Simulation summary

r2SCAN meta-GGA gives MgZn3O4 (P-4m2) (remark: without LO-TO splitting) a top zone-centre optical mode of 615 1/cm.
PET-OMAD-S (machine-learned potential) predicts that stannite-type SnZnCu2Se4 ((110) biaxial strain, ε = +2%) has a cell volume per atom of 23 Å³/atom. When unstrained SnZnCu2Se4 (I-42m) is measured, the volume is 22.93 Å³/atom (diffraction).
GGA-PBEsol gives Cu2ScSi2 (No. 69) a near-Fermi-level density of states (DOS, window half-width ≈ 0.4 eV) of 0.249 states/eV per atom and a maximum zone-centre phonon frequency ω_max of the modelled cell of 522.5 1/cm.
B3LYP gives BiOsBa2O6 (No. 148) (+0.75% strain applied along the [1-100] axis) (remark: not the ground state) a magnetization M of 0.3 Bohr magnetons per atom.
HSE06 hybrid DFT predicts that Sc4Ba3O9 (No. 148) (remark: doubtful: the cell's symmetry or starting geometry may have kept it from a lower structure) has a theoretical bandgap of 5.0 eV.
r2SCAN meta-GGA gives GeSi2 (No. 141) (+2% strain applied along the [100] axis) a strain-induced change in total energy of 4.124 meV atom⁻¹ and a uniaxial normal stress (compression negative) of 3.215 GPa.
DFT-LDA gives SnSb2Te4 (No. 166) a theoretical bandgap of 0.0 eV.
GAM gives GeC (No. 136) a cell volume per atom of 13 Å³/atom.
DD-RSH-CAM gives Cd3ZnTe4 (P-4m2) a theoretical direct band gap of 1.873 eV.
TPSSh predicts that SbBr3 (P-1) (at 4 GPa) has a theoretical direct band gap of 2.562 eV.
r²SCAN+D3(BJ) gives YBr2Cl (No. 1) a hole eff. mass (directional harmonic avg.) of 1.336 m_0.
optB86b-vdW gives Ni2ZrSi2 (No. 139) ((110) biaxial strain, ε = -1.5%) a cell volume per atom of 13 Å³/atom. Experimentally, unstrained Ni2ZrSi2 (I4/mmm) has a volume of 13.61 Å³/atom (diffraction).